According to r2SCAN, a neutral Na vacancy in Cs4Na3CaAu8 (Pm) (Na-rich) has a formation energy of 0.96 eV.
According to r2SCAN+U, Nb<sub>2</sub>Cu<sub>3</sub>O<sub>8</sub> (P-1) has a maximum local moment m<sub>max</sub> of 0.71 μB, a saturation magnetization of 0.00 T and an E(lowest non-FM order) − E(FM) of -7 meV per magnetic atom. Experiment gives it an ordered moment of 0.89 μB (triclinic, polar helicoidal magnetic phase, powder, for Cu, 1.6 K).
According to r2SCAN, CeNi2Cu2Al (Cmmm) (remark: the magnetic order is undecided) has a magnetic moment of 0.00 μB per atom.
According to r2SCANh, RuSi<sub>2</sub> (Cmce) has a magnetic moment of 0.00 μB per atom.
At the r2SCAN level, HgMg<sub>7</sub>Ag<sub>16</sub>Ge<sub>8</sub>O<sub>32</sub> (I-4) shows a mass per unit volume of 5.94 g cm⁻³, an energy relative to competing phases of 51 meV/atom and a cohesion energy of 4.19 eV atom⁻¹.
According to r2SCANh, V<sub>2</sub>HfO<sub>6</sub> (Pbcn) has a V/N of 10.1 Å^3/atom.
According to r2SCAN+U, Ba<sub>3</sub>Fe<sub>3</sub>Ge<sub>2</sub>NbO<sub>14</sub> (P321) (remark: the magnetic order is undecided) has a magnetic moment of 0.22 μB per atom.
At the r2SCAN level, CsLi7(P2O7)2 (P-1) shows a shear modulus of 34 GPa and an elastic modulus (E) of 85 GPa.